Calculated properties

SrWN3 (P1, No. 1) / DFT (r2SCAN) / G-modulus 60.3 GPa / Young's modulus 154 GPa / Poisson's ratio σ 0.28 / volumetric mass density 7.25 g/cc / inverse volume compressibility 103 GPa / elastic anisotropy (universal index) 1.1
La2ZnIn3 (Fmmm) / DFT (r2SCAN) / 5s orbital population per In atom (occupied states) 1.1 / DOS-weighted average of E − EF over occupied In 5s states -5.85 eV / 5p orbital population per In atom (occupied states) 2.3 / DOS-weighted average of E − EF over occupied In 5p states -2.09 eV
SrIrAl6 (P4/mmm, No. 123) / DFT (r2SCAN) / free-carrier plasma frequency 5.11 eV / Fermi-surface rms average of vF 7.74 ×10⁵ m/s / ρ0λ product 15.1 ×10⁻¹⁶ Ω m² / lowest plasma frequency ωp 3.98 eV / maximum plasma frequency 5.58 eV / best-axis ρλ 12.7 ×10⁻¹⁶ Ω m²
ZrSn3F10 (Cmcm, No. 63) / DFT (r2SCAN) / 2p orbital population per F atom (occupied states) 5.6 / fluorine 2p band centre (filled states only, valence band top at zero) -3.62 eV
Ag3Sn (Pm-3m, No. 221) / DFT (r2SCAN) / interband ε2 at 3 eV 9.0 / interband ε2 at 5 eV 4.2
Ca2CeThN4 (P2/m) / DFT (r2SCAN) / 5d orbital population per Ce atom (occupied states) 1.8 / cerium 5d band centre (filled states only, valence band top at zero) -1.87 eV / 4f orbital population per Ce atom (occupied states) 0.9 / cerium 4f band centre (filled states only, valence band top at zero) -0.83 eV / 6d orbital population per Th atom (occupied states) 1.9 / thorium 6d band centre (filled states only, valence band top at zero) -1.92 eV
CsTbCdSe3 (Cmcm) / r2SCAN+rVV10 / mean atomic volume 31.1 Å³/atom [lab value: volume 31.23 Å³/atom (153 K, diffraction)]
CaRhSi2 (Cmcm, No. 63) / DFT (r2SCAN) / unscreened plasma energy of the conduction electrons 5.25 eV / lowest bare plasma energy over all polarisations 3.66 eV / lowest plasmon energy 16.40 eV / −Re(ε)/Im(ε) at a wavelength of 633 nm 0.38 / solar absorptance αs (opaque) 42 % / T_lum (film thickness 10 nm) 42 %
Y6Rh2In (Immm, No. 71) / DFT (r2SCAN) / interband ε2 at 0.5 eV 51 / interband ε2 at 0.75 eV 42 / interband ε2 at 1 eV 36 / interband ε2 at 1.25 eV 32 / interband ε2 at 1.5 eV 27 / interband ε2 at 2 eV 18
MnPtCr2O8 (Cmmm, No. 65) / r2SCAN+U / reflectance at a wavelength of 450 nm 26 % / reflectance at a wavelength of 550 nm 23 % / reflectance at a wavelength of 633 nm 20 % / reflectance at a wavelength of 650 nm 20 %
K4Al2Nb11O20F (I4/mmm, No. 139) / DFT (r2SCAN) / ΔHf -2.68 eV atom⁻¹
Nd3Cu4Sn4 (Immm, No. 71) / DFT (r2SCAN) / density of states at the Fermi energy including spin-orbit interaction 0.21 per eV per atom
RhPtZn4Ge2 (P-6m2) / DFT (r2SCAN) / worst-axis resistivity scaling figure of merit ρ0 × λ 83.1 ×10⁻¹⁶ Ω m²
FeTe2 (C2/m) / DFT (r2SCAN) / ΔHf -0.04 eV atom⁻¹ [lab value: FeTe2 (Pnnm): formation enthalpy -17.2 kcal/mol (298 K)]
SrTi(BO3)2 (R-3, No. 148) / DFT (r2SCAN) / ab-plane hole mass 1.9 m_e / effective mass of holes in the c direction 4.7 m_e
YAu (Pnma) / DFT (r2SCAN) / real permittivity ε′ at 633 nm -5.4 / imaginary part of the dielectric constant at a wavelength of 633 nm 13
RbMg4Sb2As (P4/mmm) / r2SCAN+rVV10 shifted to the HSE06 gap / ordinary refractive index at 589 nm 3.26 / refractive index along the c axis at 589 nm 3.21
Tl6SI4 (P4/mnc) / r2SCAN+rVV10 / ΔHf -0.65 eV atom⁻¹ [lab value: formation enthalpy -595.1 kJ/mol, or -0.5607 eV/atom (298 K, EMF)]
Sc2CuAgSn2 (P3m1, No. 156), 119Sn Mössbauer spectrum / DFT (r2SCAN) / site-averaged isomer shift δIS (CaSnO3 or SnO2 reference) 1.63 mm/s
MnAuZn (P-62m, No. 189) / DFT (r2SCAN) / unscreened plasma energy of the conduction electrons 5.25 eV / lowest bare plasma energy over all polarisations 5.12 eV / lowest plasmon energy 12.00 eV / −Re(ε)/Im(ε) at a wavelength of 633 nm 0.77 / solar absorptance αs (opaque) 32 % / T_lum (film thickness 10 nm) 28 %
CaFeP2O7 (P-1, No. 2) / r2SCAN+U shifted to the HSE06 gap / long-wavelength index of refraction 1.67 / optical dielectric constant 2.79 / refractive index at 589 nm 1.69 / long-wavelength Δn 0.039 / optical birefringence at 589 nm 0.042 / Vd 60
3R-CaGe2 / DFT (r2SCAN) / T_lum (film thickness 10 nm) 22 % / hyperbolic window width 0.11 eV / average interband contribution to Im(ε) in the 800–2500 nm range 2.4
BaZrS3 (C2/m, No. 12) / r2SCAN+rVV10 / electron effective mass me* at 13° from the (001) normal 0.23 m_e / b-axis electron effective mass 0.29 m_e / effective electron mass at 13° to the a direction 0.62 m_e
Al2SnSe4 (Cccm) / r2SCAN+rVV10 / ΔHf -0.83 eV atom⁻¹